First-principles data

In experiments on TiCoSb (half-Heusler, F-43m) at ambient pressure, the highest zone-centre phonon is 264 cm⁻¹ (300 K, Raman spectroscopy).
Task: estimate the r2SCAN result for half-Heusler TiCoSb (F-43m) (at 6 GPa) (remark: without LO-TO splitting).
Answer: maximum zone-center phonon frequency (no LO-TO splitting) 280 cm^-1

Q: What does PBEsol give for Mg2SrN2 (P4mm, No. 99) (uniaxial ε_[100] = -1.5%, ε_⊥ = 0) (remark: without LO-TO splitting)?
A: The maximum zone-center phonon frequency (no LO-TO splitting) is 642 cm^-1.

Task: estimate the r2SCAN result for Cd2STe (P3m1, No. 156) (remark: without LO-TO splitting).
Answer: maximum zone-center phonon frequency (no LO-TO splitting) 255 cm^-1

Experimentally, unstrained InAs (zincblende, F-43m) has a highest zone-centre phonon of 217.4 cm⁻¹ (300 K, polarized micro-Raman).
Q: What does GFN1-xTB (tight binding) give for indium(III) arsenide ((001) in-plane biaxial strain of -1%) (remark: without LO-TO splitting)?
A: The maximum zone-center phonon frequency (no LO-TO splitting) is 232 cm^-1.

Q: What does SevenNet-l3i5 (machine-learned potential) give for YNaGe2O6 (P4/mmm, No. 123) (remark: without LO-TO splitting)?
A: The maximum zone-center phonon frequency (no LO-TO splitting) is 758 cm^-1.

Q: What does LDA give for Al2AsSb (R3m, No. 160) (shear strain of +3% between the [1-100] and [0001] directions) (remark: without LO-TO splitting)?
A: The maximum zone-center phonon frequency (no LO-TO splitting) is 361 cm^-1.

Measurements on ZrGeO4 (I41/a) find a highest zone-centre phonon of 802 cm⁻¹ (powder, Raman spectroscopy).
Task: estimate the MACE-MPA-0 (machine-learned potential) result for zirconium germanate (C2/m, No. 12) (remark: without LO-TO splitting).
Answer: maximum zone-center phonon frequency (no LO-TO splitting) 849 cm^-1

Q: What does PBEsol give for Zn2SSe (P3m1) (remark: without LO-TO splitting)?
A: The maximum zone-center phonon frequency (no LO-TO splitting) is 331 cm^-1.

Experimentally, unstrained InP (zinc blende, F-43m) has a highest zone-centre phonon of 302 cm⁻¹ (confocal micro-Raman).
Task: estimate the PBE+D3(BJ) result for wurtzite indium(III) phosphide ((0001) in-plane biaxial strain of +2%) (remark: without LO-TO splitting).
Answer: maximum zone-center phonon frequency (no LO-TO splitting) 320 cm^-1

As measured, HfSiO4 (I41/amd) has a highest zone-centre phonon of 1022 cm⁻¹ (powder, Raman spectroscopy).
Q: What does PBE give for hafnon (hafnium orthosilicate) (remark: without LO-TO splitting)?
A: The maximum zone-center phonon frequency (no LO-TO splitting) is 988 cm^-1.

Q: What does PBEsol give for MgZnO2 (R3m) (+2.4% biaxial strain in the (0001) plane) (remark: without LO-TO splitting)?
A: The maximum zone-center phonon frequency (no LO-TO splitting) is 593 cm^-1.

Task: estimate the PBE result for ZnCdMgO3 (Imm2, No. 44) (-1.5% axial strain in the [100] direction) (remark: without LO-TO splitting).
Answer: maximum zone-center phonon frequency (no LO-TO splitting) 539 cm^-1

As measured, unstrained GaSe (hexagonal layered (beta), P63/mmc) has a highest zone-centre phonon of 306.4 cm⁻¹ (single crystal, Raman scattering).
Q: What does PET-MAD-S 1.6+D3(BJ) (machine-learned potential) give for β-gallium(II) selenide ((0001) in-plane biaxial strain of -2.25%) (remark: without LO-TO splitting)?
A: The maximum zone-center phonon frequency (no LO-TO splitting) is 315 cm^-1.

As measured, WS2 (P63/mmc) has a highest zone-centre phonon of 438.3 cm⁻¹ (powder, 300 K, infrared reflectance).
Task: estimate the PET-MAD-S 1.6+D3(BJ) (machine-learned potential) result for tungsten disulphide (P63/mmc, No. 194) (remark: without LO-TO splitting).
Answer: maximum zone-center phonon frequency (no LO-TO splitting) 425 cm^-1

Q: What does PW91 give for CdMnBi2 (P4/nmm) (remark: without LO-TO splitting)?
A: The maximum zone-center phonon frequency (no LO-TO splitting) is 148 cm^-1.

Task: estimate the PBE result for TaTiN2 (R-3m, No. 166) (remark: without LO-TO splitting).
Answer: maximum zone-center phonon frequency (no LO-TO splitting) 536 cm^-1

Q: What does PBE+D3 give for β-Cu2BaS2 (+2% axial strain in the [100] direction) (remark: without LO-TO splitting)?
A: The maximum zone-center phonon frequency (no LO-TO splitting) is 287 cm^-1.

Measurements on AlN (F-43m) find a highest zone-centre phonon of 646 cm⁻¹ (film, infrared spectroscopic ellipsometry).
Q: What does SevenNet-l3i5 (machine-learned potential) give for aluminum nitride (remark: without LO-TO splitting)?
A: The maximum zone-center phonon frequency (no LO-TO splitting) is 729 cm^-1.

Q: What does PET-OMAD-S (machine-learned potential) give for B2 MgLa (remark: without LO-TO splitting)?
A: The maximum zone-center phonon frequency (no LO-TO splitting) is 192 cm^-1.

Q: What does MACE-MPA-0 (machine-learned potential) give for AlAgCs2F6 (Fm-3m, No. 225) (remark: without LO-TO splitting)?
A: The maximum zone-center phonon frequency (no LO-TO splitting) is 491 cm^-1.

Q: What does revTPSS give for rock-salt lutetium monosulfide (Fm-3m, No. 225) (remark: without LO-TO splitting)?
A: The maximum zone-center phonon frequency (no LO-TO splitting) is 292 cm^-1.

Task: estimate the PBEsol result for a nanosheet of BiAgPCl (+2% equibiaxial in-plane strain) (remark: without LO-TO splitting).
Answer: maximum zone-center phonon frequency (no LO-TO splitting) 303 cm^-1

Task: estimate the PBEsol result for SrLiP (P-62m, No. 189) (constrained to the LiBaP lattice) (remark: without LO-TO splitting).
Answer: maximum zone-center phonon frequency (no LO-TO splitting) 287 cm^-1

Q: What does Stillinger-Weber (force field) give for Cd6S2Se3Te (P3m1, No. 156) (remark: without LO-TO splitting)?
A: The maximum zone-center phonon frequency (no LO-TO splitting) is 356 cm^-1.